Calculated properties

crystal	symmetry	functional	G [GPa]	E-modulus [GPa]	observed
Co2(CO3)(OH)2	P21/c	r2SCAN+U	39	102	-
zinc gallium oxide (ZnGa<sub>2</sub>O<sub>4</sub>)	Imma, no. 74	r2SCAN+U	88	231	ZnGa2O4 (Fd-3m): Young's modulus = 227 GPa (polycrystal)
TaAu3	I4/mmm	r2SCAN	53	146	-
Mg2Pd4AlSn	R-3m	r2SCAN	51	135	-
Ag<sub>2</sub>BeGeS<sub>4</sub>	I-4, no. 82	r2SCAN	22	60	-
As<sub>4</sub>S<sub>5</sub>	P2<sub>1</sub>, no. 4	r2SCAN+rVV10	7	16	-
calcium tantalum oxide (Ca<sub>3</sub>Ta<sub>2</sub>O<sub>8</sub>)	I4<sub>1</sub>/a, no. 88	r2SCAN	62	161	-
bismuthinite (Bi<sub>2</sub>S<sub>3</sub>)	Pnma, no. 62	r2SCAN+rVV10	19	49	Young's modulus = 41.5 GPa
magnesium cobalt fluoride (MgCoF<sub>6</sub>)	R-3, no. 148	r2SCAN+U	39	88	-
calcium ruthenium silicide (CaRuSi)	P4/nmm, no. 129	r2SCAN	48	119	-
intermetallic YbPb	P4/mmm, no. 123	r2SCAN	23	58	-
intermetallic Fe<sub>3</sub>Pt<sub>4</sub>Ag	P4/mmm, no. 123	r2SCAN	68	184	-